First-principles data

K3VO4 (potassium orthovanadate) in I-42m was studied in HSE06 hybrid DFT, where its calculated energy gap equals 5.45 eV.
AlInO3 in Pnma was studied in HSE06 hybrid DFT, where its mean atomic volume equals 9.7 Å³ per atom.
Sc3Ga5O12 in Ia-3d was studied in HSE06 hybrid DFT, where its calculated energy gap equals 5.45 eV.
Within r²SCAN+rVV10, Cu2Fe2WS5 in P1 is found to have a ρ of 5.47 g/cm^3, an energy relative to the most stable decomposition products of 103 meV/atom and an atomisation energy per atom of 4.69 eV atom⁻¹.
Within r²SCAN+rVV10, the (001) surface of NbVS6 in Pm is found to have a surface energy σ of 0.18 J/m^2.
Mo2W3AlO12 in Cmmm was studied in r²SCAN+U, where its ρ equals 7.89 g/cm^3 and its energy relative to the most stable decomposition products equals 33 meV/atom.
Ti3Nb2Mn6Zn in P-3m1 was studied in r2SCAN meta-GGA, where its mean atomic volume equals 14.8 Å³ per atom.
TeO3 (tellurium trioxide) in C2/c was studied in r2SCAN meta-GGA, where its mean atomic volume equals 13.8 Å³ per atom. When TeO3 (R-3c) is measured, the volume is 11.27 Å³/atom (diffraction).
Within r²SCAN+rVV10, Sn2Sr in R-3m is found to have a K_0 of 40 GPa.
Ir2HfBa4O12 in R-3m was studied in r2SCAN meta-GGA, where its shear modulus equals 64 GPa and its Young's modulus of elasticity equals 162 GPa.
Within r2SCAN meta-GGA, AgCuPdO2 in P2 is found to have a ρ of 8.05 g/cm^3, an energy relative to the most stable decomposition products of 111 meV/atom, an atomisation energy per atom of 3.77 eV atom⁻¹ and a density of states at the Fermi level of 0.24 per eV per atom.
WYBa3As5 in P2_1/c was studied in r2SCAN meta-GGA, where its net magnetization equals 0.00 μB/atom.
Sn4Pd3CoFeTi4 in P4_2mc was studied in r2SCAN meta-GGA, where its formation energy from the elements equals -0.50 eV atom⁻¹.
a (10-14)-oriented Pd3Mn2Ti5 surface in R-3m was studied in r2SCAN meta-GGA, where its surface energy σ equals 1.86 J/m^2.
Cu3YO3 in P2/c was studied in r2SCAN meta-GGA, where its formation energy from the elements equals -1.67 eV atom⁻¹.
MgGeO2(OH)2 in P21 was studied in HSE06+D3, where its formation energy from the elements equals -1.82 eV atom⁻¹.
Within r2SCAN meta-GGA, Zr4Ca3As3 in C2/m is found to have a mean atomic volume of 23.5 Å³ per atom.
AlBe3ScC3 in R3m was studied in r2SCAN meta-GGA, where its shear modulus equals 168 GPa and its Young's modulus of elasticity equals 387 GPa.
Within DFT (PBEsol), a (0001)-oriented SnTl2S2 surface in P-3m1 is found to have a surface energy σ of 0.11 J/m^2.
Mo3AlN5 in Pmn2_1 was studied in r2SCAN meta-GGA, where its formation energy from the elements equals -0.76 eV atom⁻¹.
Within r²SCAN+rVV10, Sn3CuAs5 in Cm is found to have a mean atomic volume of 24.8 Å³ per atom.
In3Pd8Ni in Fmmm was studied in r2SCAN meta-GGA (remark: the magnetic order is undecided), where its highest magnetic moment on any atom equals 0.71 μ_B, its saturation magnetic polarisation J_s equals 0.00 T, its magnitude of the spin polarisation of the Fermi-level density of states equals 0.00 % and its E(lowest non-FM order) − E(FM) equals -2 meV per magnetic atom.
Within r²SCAN+rVV10, RhAs4 in I222 is found to have a ρ of 6.54 g/cm^3, an energy relative to the most stable decomposition products of 44 meV/atom, an atomisation energy per atom of 3.97 eV atom⁻¹ and a density of states at the Fermi level of 0.01 per eV per atom.
Mn2HoSi2 in I4/mmm was studied in r2SCAN meta-GGA, where its mean atomic volume equals 15.6 Å³ per atom. As measured, Mn2HoSi2 (I4/mmm) has a volume of 15.93 Å³/atom (diffraction).
NiAs-type vanadium monotelluride in P6_3/mmc was studied in r²SCAN+rVV10, where its formation energy from the elements equals -0.64 eV atom⁻¹.
Fe2Si2O7 in C2/m was studied in r²SCAN+U, where its ρ equals 3.94 g/cm^3 and its energy relative to the most stable decomposition products equals 42 meV/atom.
Sc2BiSe5 in C2/m was studied in r²SCAN+rVV10, where its mean atomic volume equals 26.2 Å³ per atom.
Li3AlSiO7C in P-1 was studied in HSE06 hybrid DFT, where its mean atomic volume equals 9.6 Å³ per atom.
Within r²SCAN+rVV10, NbF4 (niobium tetrafluoride) in C2/m is found to have a ρ of 5.08 g/cm^3 and an atomisation energy per atom of 5.33 eV atom⁻¹. When NbF4 (tetragonal, I4/mmm) is measured, the density is 4.01 g/cm³ (298 K).
Within r2SCAN meta-GGA, rocksalt barium sulfide in Fm-3m is found to have a K_0 of 45 GPa. Experimentally, it has a bulk modulus of 55.1 GPa (powder, isothermal, pressure derivative assumed 5.5, static compression).
Within r2SCAN meta-GGA, Ni2CuSi2 in Cmcm is found to have a mean atomic volume of 11.6 Å³ per atom.
ZrY3O6 in R-3 was studied in HSE06 hybrid DFT, where its calculated lowest direct bandgap equals 1.08 eV.